Task: estimate the DFT (r2SCAN) result for KLiO2 (P6_3/mmc).
Answer: volume 12.7 Å³/atom

Task: estimate the DFT (r2SCAN) result for TlCu4Ga3Cl16 (C222).
Answer: volume 26.0 Å³/atom

Task: estimate the DFT (r2SCAN) result for Sr2ZnGe2OSe4S2 (P-421m).
Answer: volume 25.3 Å³/atom

Q: What does DFT (r2SCAN) give for TaW6Mo2As (P4/nmm)?
A: The volume is 16.1 Å³/atom.

Q: What does DFT-PBEsol give for LiGaCO4 (Pnma)?
A: The volume is 8.3 Å³/atom.

Task: estimate the DFT (r2SCAN) result for NaTaTe2 (P6_3/mmc).
Answer: volume 25.2 Å³/atom

Q: What does DFT (r2SCAN) give for BaPaOs2 (Fm-3m)?
A: The volume is 22.1 Å³/atom.

Task: estimate the DFT-PBE result for LiBaN (P6_3/mmc).
Answer: volume 17.3 Å³/atom

Q: What does DFT (r2SCAN) give for K3Bi4Te8 (P-3m1)?
A: The volume is 36.8 Å³/atom.

Q: What does DFT (r2SCAN) give for Li2PdSb (Fm-3m)?
A: The volume is 15.5 Å³/atom.

Q: What does r²SCAN+rVV10 give for Mn2TeI2 (P-3m1)?
A: The volume is 29.8 Å³/atom.

Q: What does DFT (r2SCAN) give for ZrGa2Al (P4/mmm)?
A: The volume is 17.0 Å³/atom.

Task: estimate the DFT (r2SCAN) result for Ca4Cu2ZnSi3 (P2_1/m).
Answer: volume 22.1 Å³/atom

Task: estimate the DFT-PBE result for tetragonal WSi2.
Answer: volume 13.7 Å³/atom
In the lab, it shows a volume of 13.48 Å³/atom (diffraction).

Q: What does DFT (r2SCAN) give for YAsS (P2_1/m) (non-spin-polarized)?
A: The volume is 20.9 Å³/atom.

Q: What does r²SCAN+rVV10 give for AgScSe2 (P-3m1)?
A: The volume is 21.4 Å³/atom.

Task: estimate the DFT (r2SCAN) result for LaZrAs (I4/mmm).
Answer: volume 24.9 Å³/atom

Task: estimate the DFT (r2SCAN) result for Na4BaO3 (R-3).
Answer: volume 15.9 Å³/atom

Task: estimate the DFT (r2SCAN) result for FeSi53 (F-43m).
Answer: volume 20.2 Å³/atom

Task: estimate the DFT (r2SCAN) result for BaRh2B2H (I4/mmm).
Answer: volume 13.9 Å³/atom

Q: What does r²SCAN+rVV10 give for VTcO6 (C2)?
A: The volume is 12.4 Å³/atom.

Task: estimate the DFT (r2SCAN) result for K5Na(IO3)6 (P3).
Answer: volume 17.6 Å³/atom

Q: What does DFT (r2SCAN) give for CsCdP3O9 (Pnma)?
A: The volume is 16.4 Å³/atom.
Experiment gives it a volume of 16.21 Å³/atom (diffraction).

Task: estimate the DFT (r2SCAN) result for RbLiSc2O4 (R-3m).
Answer: volume 12.3 Å³/atom